Calculated properties

Crystal & Space group & System & Theory & Remark & Result & expt. \\
\hline
hexagonal Laves phase HfAl2 & - & (10-10) face, 13.5 Å slab & GGA-PBE & - & N(E) within ~0.2 eV of EF 0.448 states/eV per atom & - \\
ordered LiTa0.5Nb0.5O3 & R3, No. 146 & - & GGA-PBE & - & hole effective mass (harmonic mean over directions) 1.851 m_0; mixing energy relative to LiNbO3 and LiTaO3 in the R-3 structure 0.799 meV/atom & - \\
CdS & P6_3mc, No. 186 & (10-10) face, 3.6 Å slab & WC & - & specific surface energy 0.38 J/m2 & - \\
Cd2SSe & R-3m & (11-20) surface, 4.0 Å film & GGA-PBE & - & calculated E_gap 1.06 eV & - \\
BiSbS3 & Cm, No. 8 & 2D sheet, number of layers: 1 & HSE06@PBE & doubtful & electron affinity χ 4.62 eV & - \\
ordered GaTe0.5Se0.5 & P-3m1, No. 164 & neutral Cu interstitial, 32-atom simulation cell & PBE+D3(BJ) & - & largest host-atom relaxation distance 0.318 angstrom & - \\
Na3InCo2O6 & C2/m, No. 12 & - & HSE & - & calculated E_gap 4.00 eV & - \\
GaAlPSb & R3m & neutral Al-on-P antisite, 28-atom cell, from the pure elements & PET-OMAD-S (machine-learned potential) & - & E_form 2.07 eV & - \\
Pt5TlSi & P4/mmm & Pb substituting for Tl, under +2.25% of biaxial strain in the (001) plane (on the ordered crystal's own axes), 1 in 4 & DFT-LDA & doubtful: it includes the strain energy of another functional's geometry & substitution energy -0.36 eV & - \\
ordered W0.5Mo0.5N & P6_3/mmc, No. 194 & neutral missing W atom, 32 atoms per supercell, pure elements as reference & GGA-PBEsol & - & E_form -0.60 eV & - \\
gamma-Si3N4 & Fd-3m, No. 227 & - & HSE06@PBE & - & calculated E_gap 4.75 eV & band gap 4.8 eV (c (cubic)) \\
TiGe2O6 & C2 & (001) surface, 5.8 Å film & HSEsol & - & calculated E_gap 4.14 eV & - \\
Bi5SbTe9 & Cm & sheet, 1 layer & r2SCAN+D3(BJ) & - & cleavage energy Ecl 0.31 J/m2 & - \\
Mg6CuSn & Amm2, No. 38 & In on the Mg site (site 1 of 4), 16.7% In doping & GGA-PBE & - & N(E) within ~0.4 eV of EF 0.383 states/eV per atom & - \\
CaFI & P6_3/mmc, No. 194 & (11-20) face, 11.0 Å slab & HSE06@PBE & - & VBM depth below vacuum 6.55 eV & - \\
PbBr2 & - & 2D sheet & HSE & - & electron affinity χ 3.78 eV & - \\
wurtzite SiC & - & P on the Si site, 12.5% P doping & DFT-LDA & - & calculated widest band gap in the vicinity of the Fermi level 2.130 eV; calculated ε(lowest unoccupied) − ε(highest occupied) 0.000 eV & undoped SiC (2H, P63mc): band gap 3.3 eV \\
wurtzite InP & P63mc & (10-10) surface, 10.9 Å film & GGA-PBEsol & - & electron affinity χ 4.16 eV & InP (zincblende, F-43m): electron affinity 4.38 eV \\
ilmenite-type ZnTiO3 & R-3, No. 148 & - & r²SCAN & - & unit cell dimension a 5.071 angstrom; c-axis lattice parameter 13.87 angstrom; calculated density 5.199 g/cm3; mean nearest-neighbour (NN) spacing 1.900 angstrom; minimum nearest-neighbour distance 1.871 angstrom & a = 5.08, c = 13.933 Å (ilmenite), density 5.16 g/cm³ \\
AgCd & P-6m2 & - & PET-MAD-S 1.6 (machine-learned potential) & - & V/N 18.9 Å^3/atom & AgCd (Pm-3m): volume 18.46 Å³/atom (diffraction) \\
PtCoOSe & R3m & (11-20) surface, 4.7 Å film & GGA-PBE & - & mean nearest-neighbour (NN) spacing 2.020 angstrom; geometric slab thickness excluding atomic radii 3.698 angstrom; minimum nearest-neighbour distance 1.860 angstrom & - \\
Sc2YGaN4 & Pmmm, No. 47 & - & PET-OMAD-S (machine-learned potential) & - & V/N 11.6 Å^3/atom & - \\
La2NiPd3Zn3Ge3 & P3m1, No. 156 & - & GGA-PBEsol & - & calculated density 8.451 g/cm3; mean nearest-neighbour (NN) spacing 2.658 angstrom; unit cell dimension a 5.373 angstrom; c-axis lattice parameter 8.409 angstrom; mean separation ⟨d⟩ between palladium and its 6 closest neighbors 2.631 angstrom; mean separation ⟨d⟩ between nickel and its 6 closest neighbors 2.559 angstrom & - \\
NbW2Mo3C6 & P3m1, No. 156 & - & GGA-PBE & - & N(E) within ~0.4 eV of EF 0.290 states/eV per atom & - \\
Ta2GaC MAX phase & - & - & GGA-PBEsol & - & N(E) within ~0.2 eV of EF 0.372 states/eV per atom & - \\
α-PbO2-type GeO2 & - & Ag on the Ge site, 25% Ag doping & r²SCAN & - & unit cell dimension a 4.402 angstrom; lattice constant b 5.483 angstrom; c-axis lattice parameter 4.886 angstrom; average of the 6 shortest interatomic distances from the doping site 2.056 angstrom; per-atom volume change ΔV/V0 7.088 % & - \\
Ti2ReB2 & P4/mbm, No. 127 & neutral antisite Re on the Ti sublattice, 30-atom simulation cell & GGA-PBEsol & - & N(E) within ~0.4 eV of EF 0.290 states/eV per atom & - \\
ZrPtSe2Te2 & Pm & sheet, 1 layer & PBE+D3(BJ) & - & mean nearest-neighbour (NN) spacing 2.618 angstrom; geometric thickness (center to center of the outermost atoms) 3.516 angstrom; unit cell dimension a 3.819 angstrom; lattice constant b 6.346 angstrom & - \\
ordered Hg0.5Zn0.5S0.5Se0.5 & R3m, No. 160 & - & PBEsol+D3(BJ)+U & - & calculated E_gap 0.19 eV & - \\
ordered InTe0.5Se0.25S0.25 & Pm, No. 6 & - & PET-MAD-S 1.6+D3(BJ) (machine-learned potential) & - & softest optical mode frequency at q = 0 (negative if unstable) 36.74 cm-1 & - \\
hexagonal close-packed Li & - & neutral H interstitial, 48-atom simulation cell & optB88-vdW & - & N(E) within ~0.4 eV of EF 0.420 states/eV per atom & - \\
chalcopyrite AgGaS2 & - & (110) face, 6.0 Å slab & rev-vdW-DF2 & doubtful: it includes the strain energy of another functional's geometry & specific surface energy 0.54 J/m2 & - \\